## antiperovskite Mn$_3$InN
hybrid DFT (HSE06) results
magnetization M: 2.57 μ_B/atom
measured: saturation moment per atom = 0.618 μB (perovskite, ferromagnetic, per Mn atom)

## hexagonal Gd2O3 (space group P-3m1), -3.6% biaxial strain in the (10-10) plane, other dimensions held
PBEsol+SOC results
magnetization M: 2.78 μ_B/atom

## BaCu$_3$O$_4$ (space group No. 65), +1.5% uniaxial strain along [001]
DFT (PBEsol) results
magnetization M: 0.05 μ_B/atom

## FeCd$_2$Ag (space group No. 123), +3% biaxial strain in the (001) plane, other dimensions held
DFT (r2SCAN) results
magnetization M: 0.73 μ_B/atom

## MnNi$_3$Ga$_2$ (space group No. 164), +1.5% biaxial strain in the (0001) plane, other dimensions held
AM05 results
magnetization M: 0.67 μ_B/atom

## MnGa$_2$In$_6$ (space group No. 189)
hybrid DFT (HSE06) results
magnetization M: 0.45 μ_B/atom

## FeCuN (space group No. 129), at 4 GPa
DFT (r2SCAN) results
magnetization M: 1.18 μ_B/atom

## BaTiMnSb$_2$O (space group No. 47)
DFT (r2SCAN) results
magnetization M: 0.58 μ_B/atom

## MnPb$_4$ (space group No. 229)
DFT (LDA) results
magnetization M: 0.71 μ_B/atom

## Na$_2$MoBr$_6$ (space group No. 148), -4.5% uniaxial strain along [11-20]
SOGGA results
magnetization M: 0.22 μ_B/atom

## wolframite nickel tungsten oxide, +3% biaxial strain in the (100) plane
DFT (PBEsol) results
remark: not the ground state
magnetization M: 0.33 μ_B/atom

## ZrVBr$_6$ (space group No. 162), at 1.5 GPa
LDA+U results
magnetization M: 0.00 μ_B/atom

## VPtGa (space group No. 189)
LAK results
magnetization M: 0.65 μ_B/atom

## corundum-type divanadium trioxide, -3.6% biaxial strain in the (10-10) plane, other dimensions held
HSEsol results
magnetization M: 0.80 μ_B/atom

## VPbO$_2$ (space group No. 166)
DFT (r2SCAN) results
magnetization M: 0.48 μ_B/atom

## L21 VCo$_2$Al
r2SCAN+rVV10 results
magnetization M: 0.50 μ_B/atom
measured: saturation moment per atom = 0.4875 μB